First-principles data

formula & space group & case & functional & remark & result & lab value \\
\hline
Ag$_4$Au$_2$Mn$_2$Pd$_3$ & C2/m, No. 12 & ferromagnetic & HSE & - & magnetic moment per atom 0.86 μB per atom & - \\
Ni$_6$SnSr$_2$ & C2/m, No. 12 & uniaxial [100] strain of +0.5% & HSE03 & - & calculated band gap 0.00 eV & - \\
Ca3SiO & Pm-3m & - & vdW-DF-C09 & - & formation energy from the elements -1.72 eV per atom & - \\
BrC$_7$F$_4$N & Pna2$_1$, No. 33 & at p = 3 GPa & rVV10 & - & direction-averaged hole mass m$_h$ (harmonic mean) 2.388 mₑ & - \\
C$_5$GeSn$_6$ & P3m1, No. 156 & - & GGA-PBEsol & - & formation energy from the elements 0.88 eV per atom & - \\
ordered Rb$_{0.5}$K$_{0.5}$N$_3$ & I422, No. 97 & - & GGA-PBEsol & - & mean atomic volume 17.3 Å³/atom & - \\
BaCa$_3$O$_6$Sr$_2$ & C2, No. 5 & - & MACE-MPA-0 (machine-learned potential) & without LO-TO splitting & highest phonon wavenumber at q = 0 (without LO–TO splitting) 464 cm⁻¹ & - \\
Mg2CdH6 & Fm-3m & - & r²SCAN & - & DOS near E$_F$ (about ±0.2 eV) 0.090 states/eV per atom & - \\
GeHfN$_2$O & Cc, No. 9 & under biaxial strain of -1% in the (001) plane & TASK & doubtful & direction-averaged hole mass m$_h$ (harmonic mean) 2.971 mₑ & - \\
cotunnite HfO$_2$ & - & uniaxial [010] strain of +2% & r²SCAN & - & mean atomic volume 9.9 Å³/atom & unstrained HfO2 (P21/c): volume = 11.53 Å³/atom (diffraction) \\
Mg$_4$Mo$_2$N & I4/mmm, No. 139 & - & HSE03 & - & DOS near E$_F$ (about ±0.2 eV) 0.384 states/eV per atom & - \\
Sr2HfPtO6 & Fm-3m & at 10 GPa & GGA-PBEsol & doubtful & m$_e$* 0.45 mₑ & - \\
NbAg & P4/mmm & - & r²SCAN & - & density ρ 9.638 g cm⁻³; average nearest-neighbour interatomic distance 2.758 Å; unit-cell edge length a 2.758 Å; cell length c 4.547 Å; ⟨d⟩ from the Ag site to its 12 NNs 2.916 Å & - \\
LiLuNiPb & F-43m & - & GGA-PBEsol & - & m$_e$* 0.66 mₑ & - \\
Co$_6$NiPd & Pm, No. 6 & Pm-type order, 56% pairs of dissimilar atoms & GGA-PBEsol & - & mean atomic volume 11.0 Å³/atom & - \\
NbW7 & P4/mmm & at 12 GPa & r²SCAN+SOC & - & mean atomic volume 15.5 Å³/atom & - \\
NiPd5Si3 & I-4m2 & -1.5% uniaxial strain along [100] & HSEsol & - & DOS near E$_F$ (about ±0.2 eV) 0.315 states/eV per atom; E$_{strained}$ − E$_{unstrained}$ 1.686 meV per atom; σ (uniaxial, tension positive) 1.112 GPa & - \\
La$_2$Mo$_4$O$_{15}$ & P2$_1$/c, No. 14 & under biaxial strain of +1% in the (001) plane & MACE-MPA-0 (machine-learned potential) & - & mean atomic volume 15.6 Å³/atom & - \\
AlGa$_2$Ni$_6$ & C2/m, No. 12 & - & HSE & - & DOS near E$_F$ (about ±0.2 eV) 0.410 states/eV per atom & - \\
Ca$_2$SrTe$_3$ & P$\bar{3}$m1, No. 164 & - & GGA-PBEsol & - & mean atomic volume 32.8 Å³/atom & - \\
CoHgNi$_2$ & P4/mmm, No. 123 & - & PET-OMat-S (machine-learned potential) & - & mean atomic volume 13.3 Å³/atom & - \\
double perovskite La$_2$LiNbO$_6$ & - & - & DSH & - & calculated band gap 6.30 eV & - \\
BeSeTeZn & Pmm2, No. 25 & under biaxial strain of -3% in the (010) plane & r²SCAN & - & mean atomic volume 21.7 Å³/atom & - \\
Be$_2$CuScTe$_4$ & Ama2, No. 40 & - & SevenNet-0+D3(BJ) (machine-learned potential) & - & K$_0$ 48 GPa & - \\
Ta3N5 & Cmcm & -3% uniaxial strain along [001] & r²SCAN & - & mean atomic volume 12.6 Å³/atom & unstrained Ta3N5 (Cmcm): volume = 12.73 Å³/atom (diffraction) \\
Zr2MoSi2 & P4/mbm & +3.6% shear strain between [110] and [001] & r²SCAN & - & reflectivity at 589 nm 52.91 %; real refractive index (589 nm) 3.706; extinction coefficient κ (λ = 589 nm) 3.055; real refractive index (193 nm) 2.331; extinction coefficient κ (λ = 193 nm) 2.155 & - \\
KO$_3$Ru & R$\bar{3}$, No. 148 & - & HSE & - & calculated band gap 0.00 eV & - \\
Ni$_2$PtRu$_6$ & P$\bar{3}$m1, No. 164 & at p = 6 GPa & HSE & - & mean atomic volume 12.8 Å³/atom & - \\
NbCoNi & Cmcm & - & HSE & - & lowest zone-center optical phonon frequency (negative if imaginary) 126.6 cm⁻¹ & - \\
C$_4$V$_3$W & P4/mmm, No. 123 & - & HSE & doubtful & Voigt–Reuss–Hill shear modulus 250.2 GPa; Young's modulus (Voigt–Reuss–Hill average) 609.0 GPa; C$_{33}$ 736.8 GPa; Poisson's ratio ν$_H$ in the Hill approximation 0.217; v$_L$ (polycrystal) 8.904 km/s; transverse wave speed c$_T$ in a polycrystalline solid 5.351 km/s & - \\
Br$_4$HgLi$_2$ & Ama2, No. 40 & - & GGA-PBEsol & - & formation energy from the elements -1.18 eV per atom & - \\
NiY$_2$Zn & P2$_1$/m, No. 11 & - & MACE-MPA-0 (machine-learned potential) & without LO-TO splitting & highest phonon wavenumber at q = 0 (without LO–TO splitting) 165 cm⁻¹ & - \\